Simulation summary

DFT-LDA predicts that trigonal Al1 Ga2 Sb3 [P3m1] has a density ρ of 5.230 g cm⁻³, an avg. NN distance rNN of 2.628 Å, a unit cell dimension a of 4.302 Å, a unit-cell parameter c of 10.53 Å and an average distance from the Sb site to its 4 nearest neighbors of 2.634 Å.
DFT (PBEsol) predicts that orthorhombic H3 Hf1 Mg1 [Cmcm] has a density ρ of 6.825 g cm⁻³, an avg. NN distance rNN of 1.955 Å, a unit cell dimension a of 3.172 Å, a b-axis length of 12.30 Å, a unit-cell parameter c of 5.132 Å and an average distance from the Hf site to its 7 nearest neighbors of 1.997 Å.
DFT (PBE) predicts that alpha-zirconium monosilicide has a density ρ of 5.580 g cm⁻³, an avg. NN distance rNN of 2.610 Å, a unit cell dimension a of 7.016 Å, a b-axis length of 3.804 Å, a unit-cell parameter c of 5.321 Å and an average distance from the Zr site to its 7 nearest neighbors of 2.793 Å. In the lab, it shows a density of 5.6 g/cm³ and a = 6.968, b = 3.778, c = 5.291 Å (diffraction, on the paper's own axes).
DFT (PBEsol) gives tetragonal ordered Mg0.2Hg0.8S [I-4m2] a density ρ of 6.621 g cm⁻³, an avg. NN distance rNN of 2.515 Å, a unit cell dimension a of 4.140 Å, a unit-cell parameter c of 28.88 Å and an average distance from the Mg site to its 4 nearest neighbors of 2.452 Å.
DFT (PBE) gives Mg4ZrN4 [P-43m] (+1.5% biaxial strain in the (001) plane) a density ρ of 3.299 g cm⁻³, an avg. NN distance rNN of 2.134 Å, a shortest N–neighbor distance in the first coordination shell of 2.118 Å, a longest center-to-vertex distance in the N coordination polyhedron of 2.190 Å and a strain perpendicular to the (001) plane of -0.988 %.
r2SCAN meta-GGA gives monoclinic Ge2 Sb4 Si1 [P2_1/m] a density ρ of 4.725 g cm⁻³, an avg. NN distance rNN of 2.669 Å, a unit cell dimension a of 11.07 Å, a b-axis length of 4.134 Å, a unit-cell parameter c of 11.16 Å and a β (conventional cell) of 114.7 °.
DFT (PBE) gives Cd5Pb3Te8 [Cm] a density ρ of 6.293 g cm⁻³, an avg. NN distance rNN of 2.891 Å, a unit cell dimension a of 32.10 Å, a b-axis length of 4.663 Å, a unit-cell parameter c of 7.783 Å and a β (conventional cell) of 92.76 °.
DFT (PBEsol) predicts that HfZr2CrF12 [R-3m] has a density ρ of 3.720 g cm⁻³, an avg. NN distance rNN of 2.020 Å, a unit cell dimension a of 5.882 Å, a unit-cell parameter c of 28.64 Å and an average distance from the Cr site to its 6 nearest neighbors of 2.147 Å.
DFT (PBE) gives monoclinic HfO2 [P21/c] a density ρ of 9.863 g cm⁻³, a unit cell dimension a of 5.164 Å, a b-axis length of 5.208 Å, a unit-cell parameter c of 5.347 Å, a β (conventional cell) of 99.65 ° and an average distance from the Hf site to its 7 nearest neighbors of 2.162 Å. In the lab, it shows a density of 10.108 g/cm³ (monoclinic, baddeleyite type, 298 K, X-ray density) and a = 5.117, b = 5.175, c = 5.291 Å (on the paper's own axes).
r2SCAN meta-GGA predicts that monoclinic ordered Al0.25Ga0.75Sb0.75As0.25 [Cm] has a density ρ of 5.125 g cm⁻³, an avg. NN distance rNN of 2.559 Å, a unit cell dimension a of 14.13 Å, a b-axis length of 4.269 Å, a unit-cell parameter c of 7.383 Å and a β (conventional cell) of 100.1 °.
DFT (PBE) predicts that trigonal Hg3 S2 Te1 [P3m1] has a density ρ of 7.312 g cm⁻³, an avg. NN distance rNN of 2.630 Å, a unit cell dimension a of 4.386 Å, a unit-cell parameter c of 10.81 Å and an average distance from the Hg site to its 4 nearest neighbors of 2.697 Å.
DFT (PBE) predicts that B2 FeCo has a density ρ of 8.300 g cm⁻³, an avg. NN distance rNN of 2.462 Å, a unit cell dimension a of 2.842 Å and an average distance from the Fe site to its 8 nearest neighbors of 2.462 Å. In the lab, it shows a density of 8.2 g/cm³ (wairauite) and a = 2.85 Å (B2, 298 K).